DFT results

## K5SiN3 in #11
DFT (r2SCAN) results
formation energy ΔEcp relative to the most competing phases: 22 meV/atom
E_coh: 3.00 eV per atom
electronic DOS g(EF): 0.24 per eV per atom

## In2Al3N5 in C2
DFT (r2SCAN) results
heat of formation: -1.0 eV per atom

## strontium gold antimonide SrAuSb in #109
r2SCAN+rVV10 results
bulk modulus B0: 59 GPa

## Sc3AlN4 in Cmc21
DFT (r2SCAN) results
crystal density: 4.07 g/cm3
formation energy ΔEcp relative to the most competing phases: 38 meV/atom
E_coh: 6.36 eV per atom

## Ti-Mo-Al compound Ti5MoAl2 in #115
DFT-PBEsol results
atomic volume: 16 Å^3/atom

## indium aluminum tin nitride InAlSn3N4 in #156
r2SCAN+rVV10 results
heat of formation: -0.2 eV per atom

## ordered PbZr0.5Ti0.5O3(211) slab in #107
DFT (r2SCAN) results
remark: perhaps lowered by a distortion
surface energy: 1.0 J m⁻²

## Ca2MgO3 in P-3m1
hybrid DFT (HSE06) results
calculated band-gap energy: 5.7 eV

## HfNbC in Pmn21
DFT (r2SCAN) results
atomic volume: 15 Å^3/atom

## nickel scandium aluminum sulfide NiScAlS4 in #13
r2SCAN+rVV10 results
crystal density: 3.48 g/cm3
formation energy ΔEcp relative to the most competing phases: 33 meV/atom
E_coh: 4.95 eV per atom

## MgCo2Si4O10F2 in C2/m
r2SCAN+U+rVV10 results
calculated smallest direct band-gap energy Eg,dir: 3.55 eV

## CuSiO3 in #51
r2SCAN+U results
atomic volume: 12 Å^3/atom
observed: CuSiO3 (R-3): volume = 15.50 Å³/atom (diffraction)